Q: What does DFT-PBE give for Mg2SnSiN4 (I-4, tetragonal) (+0.8% uniaxial deformation along [001])?
A: The lowest optical-branch frequency at the BZ center (negative for an imaginary mode) is 222.7 1/cm, the direction-averaged optical dielectric constant is 5.303, the static refractive index n(0) averaged over directions is 2.303 and the extraordinary minus ordinary refractive index is 0.094.

Task: estimate the SevenNet-0 (machine-learned potential) result for CdSnO3 (R3c).
Answer: lowest optical-branch frequency at the BZ center (negative for an imaginary mode) 91.02 1/cm

Task: estimate the DFT-PBE result for ZnIn2GeO6 (P-6m2, hexagonal).
Answer: lowest optical-branch frequency at the BZ center (negative for an imaginary mode) 66.63 1/cm

Q: What does DFT (LDA) give for D022 titanium trialuminide (I4/mmm, tetragonal) (-2.4% uniaxial deformation along [110])?
A: The lowest optical-branch frequency at the BZ center (negative for an imaginary mode) is 205.7 1/cm.

Q: What does PBE+D3(BJ) give for GaBNAs (P-6m2, hexagonal)?
A: The lowest optical-branch frequency at the BZ center (negative for an imaginary mode) is 34.25 1/cm.

Task: estimate the DFT-PBEsol result for MgZnSe2 (magnesium zinc selenide) (P3m1, trigonal) (+1.6% equibiaxial strain in (0001), other strain components zero).
Answer: lowest optical-branch frequency at the BZ center (negative for an imaginary mode) 52.74 1/cm and direction-averaged optical dielectric constant 6.024

Q: What does MACE-MPA-0 (machine-learned potential) give for BaTi2SnO6 (barium titanium tin oxide) (Fm-3m, cubic)?
A: The lowest optical-branch frequency at the BZ center (negative for an imaginary mode) is -194.3 1/cm.

Measurements on unstrained K2NaAlF6 (Fm-3m) find a refractive index of 1.376 (at 589 nm).
Task: estimate the DFT-PBEsol result for dipotassium sodium hexafluoroaluminate (Fm-3m, cubic) (-0.75% (111) biaxial strain).
Answer: lowest optical-branch frequency at the BZ center (negative for an imaginary mode) 37.29 1/cm, direction-averaged optical dielectric constant 2.030, static refractive index n(0) averaged over directions 1.425 and extraordinary minus ordinary refractive index 0.000

Q: What does SevenNet-0 (machine-learned potential) give for a two-dimensional crystal of cobalt chloride (-1.5% uniaxial strain along the shortest lattice vector)?
A: The lowest optical-branch frequency at the BZ center (negative for an imaginary mode) is 137.9 1/cm.

Q: What does DFT-r2SCAN give for B1 silver chloride (+0.8% (111) biaxial strain)?
A: The lowest optical-branch frequency at the BZ center (negative for an imaginary mode) is 113.7 1/cm.

Task: estimate the MACE-MPA-0 (machine-learned potential) result for RuNbO4 (ruthenium niobium oxide) (Cmmm, orthorhombic).
Answer: lowest optical-branch frequency at the BZ center (negative for an imaginary mode) -98.80 1/cm

Q: What does MEAM (force field) give for L10 iron platinum (+1.6% (001) biaxial strain)?
A: The lowest optical-branch frequency at the BZ center (negative for an imaginary mode) is 182.6 1/cm.

Task: estimate the DFT (LDA) result for AgAs2 (Pnnm) (remark: doubtful: it relaxed to a cell whose proportions differ from the given one's by over 8%).
Answer: lowest optical-branch frequency at the BZ center (negative for an imaginary mode) 18.33 1/cm

Q: What does DFT-PBE give for Ba4Se3O (Pm-3m, cubic)?
A: The lowest optical-branch frequency at the BZ center (negative for an imaginary mode) is -154.2 1/cm, the direction-averaged optical dielectric constant is 5.193, the static refractive index n(0) averaged over directions is 2.279 and the extraordinary minus ordinary refractive index is 0.000.

Task: estimate the revPBE+D3(BJ) result for InGaN2 (indium gallium nitride) (R3m, rhombohedral).
Answer: lowest optical-branch frequency at the BZ center (negative for an imaginary mode) 96.10 1/cm

Q: What does DFT-PBE give for SnSiO4 (Cmmm) (-4.5% biaxial strain in the (100) plane)?
A: The lowest optical-branch frequency at the BZ center (negative for an imaginary mode) is 149.9 1/cm.

Q: What does SevenNet-l3i5+D3(BJ) (machine-learned potential) give for a sheet of Ga2TeSe (+2% uniaxial strain in its plane, at right angles to a shortest lattice vector, other dimensions held)?
A: The lowest optical-branch frequency at the BZ center (negative for an imaginary mode) is 35.28 1/cm.

Task: estimate the GFN1-xTB (tight binding) result for AgCuCl2 (silver copper chloride) (P3m1, trigonal) (+1.2% (0001) biaxial strain).
Answer: lowest optical-branch frequency at the BZ center (negative for an imaginary mode) 40.48 1/cm

Q: What does optB88-vdW give for C15 ZrZn2 (at a pressure of 2.5 GPa)?
A: The lowest optical-branch frequency at the BZ center (negative for an imaginary mode) is 87.03 1/cm.

Q: What does MACE-MPA-0 (machine-learned potential) give for intermetallic Fe2CoNi2 (R-3m, rhombohedral)?
A: The lowest optical-branch frequency at the BZ center (negative for an imaginary mode) is 78.23 1/cm.

Task: estimate the DFT-PBEsol result for akimotoite (MgSiO3) (R-3) (-2% uniaxial strain along [0001]).
Answer: lowest optical-branch frequency at the BZ center (negative for an imaginary mode) 291.8 1/cm

Q: What does DFT-PBEsol give for rutile titanium dioxide (-0.75% (001) biaxial strain)?
A: The lowest optical-branch frequency at the BZ center (negative for an imaginary mode) is 79.28 1/cm.

Task: estimate the PET-OMat-S (machine-learned potential) result for intermetallic YbCrMnBi2 (P3m1, trigonal) (remark: doubtful: it relaxed to a cell whose proportions differ from the given one's by over 8%).
Answer: lowest optical-branch frequency at the BZ center (negative for an imaginary mode) 51.53 1/cm

Task: estimate the DFT-PBE result for TiBiO3 (Pm-3m).
Answer: lowest optical-branch frequency at the BZ center (negative for an imaginary mode) -82.96 1/cm

Q: What does PET-OMat-S (machine-learned potential) give for GeSiC2 (R3m, rhombohedral)?
A: The lowest optical-branch frequency at the BZ center (negative for an imaginary mode) is 204.1 1/cm.

Task: estimate the MACE-MPA-0 (machine-learned potential) result for intermetallic LiIrAl2 (Fm-3m, cubic) (constrained to the LiIrGa2 lattice).
Answer: lowest optical-branch frequency at the BZ center (negative for an imaginary mode) 179.7 1/cm

Task: estimate the DFT-PBE result for InAlAsBi (Pm) (on the lattice of InAlAsSb).
Answer: lowest optical-branch frequency at the BZ center (negative for an imaginary mode) 24.06 1/cm

Q: What does DFT-PBE give for SnSiC2 (P-4m2, tetragonal) (+2.4% (001) biaxial strain)?
A: The lowest optical-branch frequency at the BZ center (negative for an imaginary mode) is 232.2 1/cm, the direction-averaged optical dielectric constant is 8.841 and the static refractive index n(0) averaged over directions is 2.973.

Task: estimate the DFT-PBEsol result for Si2CGe (I-42d, tetragonal) (-0.75% (100) biaxial strain).
Answer: lowest optical-branch frequency at the BZ center (negative for an imaginary mode) 142.7 1/cm

Task: estimate the DFT-PBEsol result for marcasite-type nickel diarsenide (+2.4% uniaxial deformation along [010]).
Answer: lowest optical-branch frequency at the BZ center (negative for an imaginary mode) 116.0 1/cm

Task: estimate the SevenNet-l3i5 (machine-learned potential) result for intermetallic Li2TiTa (Pmm2, orthorhombic).
Answer: lowest optical-branch frequency at the BZ center (negative for an imaginary mode) 60.09 1/cm

Q: What does MACE-MPA-0 (machine-learned potential) give for SnZn2SeTe2 (Cm, monoclinic)?
A: The lowest optical-branch frequency at the BZ center (negative for an imaginary mode) is 18.05 1/cm.